DFT results

We ran DFT (PBEsol) on Er on the Ag site in L1₂-ordered Pt3Ag (1 out of 8) and found that its density of states within about 0.4 eV of the Fermi level is 0.963 states/eV per atom, its spin polarisation near the Fermi level is -11.71 %, its net spin moment of the cell is 3.121 μB and its largest spin moment on one atom is 2.779 μB.
We ran HISS on Mo4NiCuAl10 (space group Pmmm) and found that its density of states within about 0.4 eV of the Fermi level is 0.207 states/eV per atom.
When the (112̄0) facet of Au₂NiSb₆ (space group P3̄1m, trigonal) (t_film = 13.6 Å) is calculated with hybrid DFT (HSE06), the density of states within about 0.2 eV of the Fermi level is 0.389 states/eV per atom.
When the (112̄0) facet of Au₂Sr₂PAs (space group P6̄m2, hexagonal) (t_film = 4.4 Å) is calculated with optB88-vdW (remark: doubtful: it includes the strain energy of another functional's geometry), the surface energy is 0.92 J/m².
When S substituting for O (S_O) (3-fold site) in orthorhombic silver aluminate (1-in-16 replacement) is calculated with DFT-LDA (remark: doubtful: it includes the strain energy of another functional's geometry), the substitution energy is 2.81 eV.
We ran PET-MAD-S 1.6 (machine-learned potential) on the (110) facet of CuRh₄Hf₅ (space group P4/mmm, tetragonal) (t_film = 6.9 Å) and found that its surface energy is 1.76 J/m².
We ran hybrid DFT (HSE06) on Au substituting for Mo (Au_Mo) in Al₅Mo (space group R3̄c, rhombohedral) (1-in-8 replacement) and found that its substitution energy is 2.41 eV.
We ran PBEsol+DMFT on the (001) surface of Ir2NiO6 (space group P42/mnm) (18.5 Å film) and found that its calculated band gap is 0.00 eV.
We ran PET-OMat-S (machine-learned potential) on Cd substituting for Mg (Cd_Mg) in Mg₃Sr₄ (space group Cmmm, orthorhombic) (1-in-12 replacement) and found that its substitution energy is -0.29 eV.
When Zr substituting for Y in Y2Pt9Sb (space group P4/mmm) (1 in 4) is calculated with AM05 (remark: doubtful: it includes the strain energy of another functional's geometry), the substitution energy is -0.39 eV.
We ran hybrid DFT (HSE06) on the (100) surface of RbLiBr2 (space group Immm) (8.5 Å film) and found that its mean distance to the nearest neighbour is 2.659 Å, its distance between the film's outermost nuclei is 6.564 Å and its shortest distance between two atoms is 2.400 Å.
As measured, undoped ZnSnP2 (I-42d) has a band gap of 1.69 eV (295 K, band-to-band photoluminescence). When Nb substituting for Sn (Nb_Sn) in chalcopyrite zinc tin phosphide (space group I4̄2d, tetragonal) (1-in-8 replacement) is calculated with WC, the calculated widest gap near the Fermi level is 0.402 eV and the calculated gap between filled and empty levels is 0.000 eV.
When Ni substituting for Si (Ni_Si) in Ir₃Ca₂Si (space group R3̄m, rhombohedral) (1-in-4 replacement) is calculated with DFT-LDA, the density of states within about 0.4 eV of the Fermi level is 0.668 states/eV per atom.
Experiment gives RuGe (P213) a band gap of 0.15 eV (B20 cubic, ceramic, electrical resistivity). When FeSi-type RuGe is calculated with hybrid DFT (HSE06), the calculated widest gap near the Fermi level is 0.646 eV and the calculated gap between filled and empty levels is 0.646 eV.
We ran DFT (PBEsol) on CuO₂Br (space group R3̄m, rhombohedral) and found that its volume is 12.5 Å³ per atom.
When Nb substituting for Ta (Nb_Ta) (site 2 of 2) in VTi₂Ta₃C₆ (space group P1̄, triclinic) (1-in-6 replacement) is calculated with DFT (PBEsol), the density of states within about 0.4 eV of the Fermi level is 0.350 states/eV per atom.